How well do first-principles methods describe CsGaBP2O8(OH) (P21/c)?

Volume: calculated: r2SCAN 12.7 Å³/atom | measured: 12.50 Å³/atom (295 K, diffraction)